Simulation summary

HSE12 run on (11-20)-oriented Zn4HgS3Te2 surface [R3m], 4.1 Å thick finished: CBM depth below vacuum = 3.0 eV
r2SCAN+SOC run on WTi2Si2 [P4/mbm], Va_Ti[0], 30 atoms per supercell, pure elements as reference (remark: doubtful: it includes the strain energy of another functional's geometry) finished: defect formation energy = 3.7 eV
HSE06 run on MgBaSiS4 [P21/m], S_i[0], 28 atoms per supercell, pure elements as reference finished: defect formation energy = 0.4 eV
r²SCAN run on AlYMgGe2 [P3m1] finished: a-axis length = 4.264 Å, unit-cell parameter c = 6.912 Å
N12-SX run on (010)-oriented Al2Si2O7 surface [P21/c], 9.3 Å thick finished: calculated band gap E_g = 6.3 eV
r²SCAN run on SiGe [P63mc], Va_Si[0] (site 2 of 3), 36-site supercell finished: mean outward displacement of first-shell atoms from the defect site = -0.143 Å, max. displacement of host atoms = 0.305 Å
vdW-DF2 run on PdSc3O [Cmcm], Va_Sc[0] (15-fold site), 30 atoms per supercell, pure elements as reference (remark: doubtful: it includes the strain energy of another functional's geometry) finished: defect formation energy = 1.3 eV
GGA-PBEsol run on (11-20)-oriented ZnRh2Ba surface [R3m], 8.7 Å thick finished: surface energy σ = 1.3 J/m2
r²SCAN run on NbCu3Se3Te [R3m], S_Te, site fraction 1/4 finished: a-axis length = 8.111 Å, unit-cell parameter c = 9.805 Å, average of the 4 shortest interatomic distances from the doping site = 2.337 Å, change in average atomic volume = -1.609 %
BEEF-vdW run on Al4Cu5Co [C2/m], Co_Cu[0] (next to 5 Al, 2 Co and 4 Cu), 30 atoms per supercell, pure elements as reference (remark: doubtful: it includes the strain energy of another functional's geometry) finished: defect formation energy = -0.2 eV
GGA-PBEsol run on GaTi7N2 [Fm-3m], O_N, site fraction 1/8 (remark: doubtful: the average over energy may be far from the value at the Fermi level itself, and can even change the other way) finished: average DOS within approximately ±0.4 eV of the Fermi level = 0.861 states/eV per atom
r2SCAN+rVV10 run on (010)-oriented Ta2AlScO8 surface [Cmmm], 10.1 Å thick finished: surface energy σ = 0.8 J/m2
r²SCAN run on BaLiBO3 [P21/c, #14], B-site Zn, dopant: Zn, 25% finished: total magnetic moment per cell = 1 μB, maximum local spin moment = 0.329 μB
WC run on (001)-oriented MoV2O6 surface [P42/mnm], 8.2 Å thick finished: average DOS within approximately ±0.2 eV of the Fermi level = 0.545 states/eV per atom
HISS run on (11-20)-oriented Al3RhS6 surface [R-3], 6.0 Å thick finished: calculated lowest direct band-gap energy E_dir = 1.835 eV
r²SCAN run on PdAu2Cu2Zn2 [C2/m], Hg substituting for Zn, 1 in 8 finished: a-axis length = 8.611 Å, b-axis length = 3.762 Å, unit-cell parameter c = 6.392 Å, average of the 12 shortest interatomic distances from the doping site = 2.800 Å, change in average atomic volume = 1.774 %
r²SCAN run on V5Ge [Cmmm], (100) surface, 10.3 Å film finished: calculated band gap E_g = 0.0 eV
mBEEF run on W2TaS3Se3 [Cm], atomically thin sheet, number of layers: 1 finished: average DOS within approximately ±0.2 eV of the Fermi level = 0.350 states/eV per atom
OFR2 run on Sn2In6Ag3Au5 [Pmm2] finished: average DOS within approximately ±0.4 eV of the Fermi level = 0.328 states/eV per atom
TASK run on nickel tungstate [P21/c] finished: maximum local spin moment = 1.683 μB; vs experimental value: NiWO4 (P2/c): ordered moment 2.25 μB (for Ni, by neutron diffraction, on a single crystal)
r²SCAN run on Nb4Ta2CN5 [C2/m] finished: minimum nearest-neighbour distance = 2.192 Å
r²SCAN run on Hg2Zn5Se7 [Imm2], Cu substituting for Hg, 1 in 4 (remark: doubtful: the moment doesn't fit the electron count, so bands are partly filled on this k-mesh) finished: total magnetic moment per cell = 0.664 μB, maximum local spin moment = 0.202 μB
HSE06 run on Ga2Al5P4As3 [R3m], N substituting for P (site 3 of 4), 1 in 16 finished: substitution energy = 0.7 eV
GGA-PBEsol run on Sr2Ca3Zn2 [C2/m] finished: minimum optical phonon frequency ω_min at the Γ point (imaginary modes negative) = 52.97 cm^-1
rMS-RPBEl run on Mo2SSe2Te [P3m1], Va_S[0], 24 atoms per supercell, pure elements as reference (remark: doubtful: it includes the strain energy of another functional's geometry) finished: defect formation energy = 3.1 eV
HSE06 run on In3S4 [I41/amd], Ga substituting for In (6-fold site), 1 in 12 finished: average DOS within approximately ±0.4 eV of the Fermi level = 0.266 states/eV per atom
HSE06 run on double perovskite FeCa2SbO6, Mn_Fe, site fraction 1/4 (remark: not the ground state) finished: calculated largest eigenvalue gap in the neighborhood of the Fermi level = 2.439 eV, calculated energy gap between occupied and unoccupied states = 2.439 eV, total magnetic moment per cell = 19 μB, maximum local spin moment = 4.188 μB
GGA-PBEsol run on PdPt4Fe5 [P2/m] finished: a-axis length = 4.590 Å, b-axis length = 2.676 Å, unit-cell parameter c = 10.96 Å, density = 14.49 g cm⁻³, average nearest-neighbor distance = 2.649 Å, ∠(a, c) of the conventional cell = 97.06 deg
GGA-PBEsol run on BaLaPd2As2 [P-3m1], neutral La vacancy, 24-atom cell finished: average DOS within approximately ±0.4 eV of the Fermi level = 0.708 states/eV per atom
HSE12s run on (001)-oriented FeTeO3F surface [P21/c], 18.5 Å thick (remark: not the ground state) finished: net spin moment = 0.8 Bohr magnetons per atom
r²SCAN run on BaAuZnIn [R3m], Ge substituting for In, 1 in 8 finished: substitution energy = 0.3 eV
r²SCAN run on PbSnSr8O12 [R-3] finished: photon energy at which the absorption coefficient reaches 10 μm⁻¹ = 3.537 eV, reflectivity at 589 nm = 11.72 %, 589 nm refractive index = 2.041, k (589 nm) = 0.000, 193 nm refractive index = 2.093, k (193 nm) = 0.935